Computed values

Zn2CuAg12 (space group Immm, orthorhombic) / DFT-r2SCAN / electronic density of states near the Fermi level (within about 0.4 eV): 0.267 states/eV per atom / mixing enthalpy with respect to Immm CuAg4 and Immm ZnAg4: -2.634 meV per atom
BaSrZnP2 (space group Cmc21, orthorhombic) / DFT-HSE06 / volume: 26.9 Å³ per atom
(110)-oriented HfTiPdCu surface (space group P4mm, tetragonal), thickness t = 4.5 Å / DFT-HSE06 (remark: doubtful: it includes the strain energy of another functional's geometry) / surface energy per unit area: 1.76 J m-2
Ru2B3 (space group P63/mmc) / PBEsol+DMFT / maximum dynamically screened moment of a d shell in the paramagnetic state: 0.074 Bohr magnetons / max. instantaneous d moment: 1.512 Bohr magnetons
(100)-oriented Y4BiTe3 surface (space group I4/mmm, tetragonal), thickness t = 9.2 Å / DFT-r2SCAN (remark: doubtful) / electronic density of states near the Fermi level (within about 0.2 eV): 0.470 states/eV per atom
RbNdO2 (space group R-3m, rhombohedral) / MACE-MPA-0 (machine-learned potential) / volume: 19.5 Å³ per atom; vs measured: volume 18.70 Å³/atom (diffraction)
(101)-oriented Mg2Pt4Pd2B surface (space group I4/mmm, tetragonal), thickness t = 13.9 Å / PET-OMAD-S (machine-learned potential) / surface energy per unit area: 1.59 J m-2
SrMg2In9 (space group P4/mmm, tetragonal), neutral interstitial carbon (C_i), 24-atom simulation cell, with respect to the elemental phases / DFT-r2SCAN / defect formation enthalpy ΔHf: 2.14 eV
Pt3TeS5, sheet / HSE03 (remark: doubtful) / ionization potential (IP): 5.72 eV
LaCu3S3 (space group R-3, rhombohedral) / HISS / theoretical widest band gap in the vicinity of the Fermi level: 2.547 eV / theoretical energy separation between the highest filled and lowest empty states: 2.547 eV
L12 VPt3, strontium dopant on a vanadium site (Sr_V), site fraction 1/8 / MACE-MPA-0 (machine-learned potential) / ΔE_sub: 0.72 eV
cubic Laves phase NbCr2, antimony dopant on a niobium site (Sb_Nb), site fraction 1/8 / r2SCAN+rVV10 / ΔE_sub: 0.20 eV